r2SCAN meta-GGA gives KHoTi2O6 (Pmc2_1) a volume of 11.5 Å³ per atom.
r2SCAN+rVV10 predicts that Cs3Hg2F7 (I4/mmm) has a volume of 20.5 Å³ per atom.
r2SCAN+rVV10 predicts that Lu2HfSe4 (Cmmm) has a volume of 23.8 Å³ per atom.
r2SCAN+rVV10 predicts that Li4MoO5 (I4) has a volume of 8.7 Å³ per atom. As measured, Li4MoO5 (P-1) has a volume of 8.91 Å³/atom (diffraction).
r2SCAN meta-GGA predicts that Ca2Mo3N7 (P-42_1m) has a volume of 15.3 Å³ per atom.
r2SCAN+rVV10 gives Cs2LiCeCl6 (Fm-3m) a volume of 29.5 Å³ per atom.
r2SCAN+rVV10 predicts that PdAsPo (P213) has a volume of 22.3 Å³ per atom.
r2SCAN meta-GGA gives LuGaF6 (R-3) a volume of 14.5 Å³ per atom.
r2SCAN+rVV10 predicts that NaPO3 (P2_1) has a volume of 12.5 Å³ per atom. Experimentally, NaPO3 (P21/c) has a volume of 13.00 Å³/atom (diffraction).
r2SCAN meta-GGA gives MgMoAl2 (I4/mmm) a volume of 15.6 Å³ per atom.
r2SCAN+rVV10 gives LaAsO3 (Pm-3m) a volume of 13.3 Å³ per atom.
r2SCAN meta-GGA predicts that Ti6CoPb2 (P-62m) has a volume of 18.1 Å³ per atom.
r2SCAN meta-GGA predicts that SrPdH2 (P42/mmc) has a volume of 13.7 Å³ per atom.
r2SCAN meta-GGA gives Pd3Al7 (Im-3m) a volume of 16.6 Å³ per atom.
r2SCAN meta-GGA predicts that NaNb3B8 (Fmmm) has a volume of 9.3 Å³ per atom.
r2SCAN meta-GGA predicts that Rb2TeO3 (P-3) has a volume of 22.9 Å³ per atom. In the lab, Rb2TeO3 (C2/m) shows a volume of 22.73 Å³/atom (diffraction).
r2SCAN+rVV10 gives SbAsI3Br3 (R3) a volume of 37.3 Å³ per atom.
r2SCAN meta-GGA predicts that CuScO2 (Pnnm) (non-spin-polarized) has a volume of 11.2 Å³ per atom. As measured, CuScO2 (P63/mmc) has a volume of 12.79 Å³/atom (250 K, diffraction).
r2SCAN+rVV10 gives Sr3As8P6 (P21/c) a volume of 24.8 Å³ per atom.
r2SCAN meta-GGA gives Be4TlAs3 (P4/mmm) a volume of 17.4 Å³ per atom.
r2SCAN+rVV10 predicts that Cs3Rb2ThP3 (C2/m) has a volume of 40.7 Å³ per atom.
r2SCAN meta-GGA predicts that Ti3InH3 (Pm-3n) has a volume of 11.2 Å³ per atom.
r2SCAN+D4 gives AlO(OH) (Cmc21) a volume of 7.9 Å³ per atom. In experiments on AlO(OH) (Cmc21), the volume is 8.16 Å³/atom (diffraction).
r2SCAN meta-GGA predicts that NbWO4 (P2_1) has a volume of 11.4 Å³ per atom.
r2SCAN+rVV10 gives AgAuO3 (Cc) a volume of 12.6 Å³ per atom.
r2SCAN+rVV10 predicts that Ag2BeGeTe4 (I-4) has a volume of 28.2 Å³ per atom.
r2SCAN meta-GGA predicts that Ag2AlIO6 (R3) has a volume of 12.6 Å³ per atom.
r2SCAN meta-GGA predicts that NbSbO4 (Pnna) has a volume of 13.8 Å³ per atom. Experiment gives NbSbO4 (Pna21) a volume of 13.47 Å³/atom (diffraction).
r2SCAN meta-GGA predicts that PdIrO4 (P2/m) has a volume of 10.7 Å³ per atom.
r2SCAN meta-GGA predicts that ordered Ba0.25Sr0.75 (Pm-3m) has a volume of 59.3 Å³ per atom.
r2SCAN meta-GGA predicts that W(PO4)N (Cmc2_1) has a volume of 14.4 Å³ per atom.
r2SCAN meta-GGA gives Li3AlP2 (Ibam) a volume of 16.5 Å³ per atom.